DFT results

Compound & Space group & Case & Functional & Remark & Volume [Å³ per atom] & measured \\
\hline
BaSrCdCl$_6$ & No. 44 & - & HSE06 & - & 28.4 & - \\
Cs$_2$AuCl & No. 225 & - & PET-OMat-S (machine-learned potential) & - & 40.0 & - \\
HfPt$_2$Ga & No. 194 & ε$_{biax}$ = +1.5% in the (11$\bar{2}$0) plane & SCAN+rVV10 & - & 16.6 & - \\
Sr$_5$MgN$_2$Sb$_2$ & No. 139 & - & LDA & - & 24.2 & - \\
cubic Na$_3$Sb & No. 225 & -0.5% axial strain in the [001] direction & vdW-DF3-opt1 & - & 25.6 & unstrained Na3Sb (P63/mmc): volume 29.48 Å³/atom (diffraction) \\
LaAg$_2$Al$_2$ & No. 139 & under 1.5 GPa pressure & HSE06 & - & 21.2 & - \\
MgCdGe$_2$As$_4$ & No. 82 & +1% axial strain in the [100] direction & PET-OMat-S (machine-learned potential) & - & 26.0 & - \\
RbTaSBr$_4$ & No. 5 & - & vdW-DF3-opt2 & - & 30.2 & - \\
NaAgGa$_2$S$_4$ & No. 82 & - & vdW-DF3-opt2 & - & 22.2 & - \\
TiAl5 & R-3c & - & PET-OMAD-S (machine-learned potential) & - & 15.8 & - \\
PbTi$_2$O$_5$ & No. 59 & - & r2SCAN & - & 13.7 & - \\
zinc-blende MgSe & - & ε$_{biax}$ = -1.6% in the (001) plane & r2SCAN & - & 25.9 & - \\
CuFeI$_4$ & No. 82 & - & r2SCAN & not the ground state & 37.3 & - \\
Cs$_3$BS$_3$ & No. 176 & - & LDA & - & 46.6 & Cs3BS3 (P21/c): volume 33.02 Å³/atom (diffraction) \\
BaGeAs$_2$O$_8$ & No. 12 & ε$_{biax}$ = -0.5% in the (001) plane & SevenNet-l3i5+D3(BJ) (machine-learned potential) & - & 14.1 & - \\
YAlPAs & Cc & - & PBEsol & - & 21.5 & - \\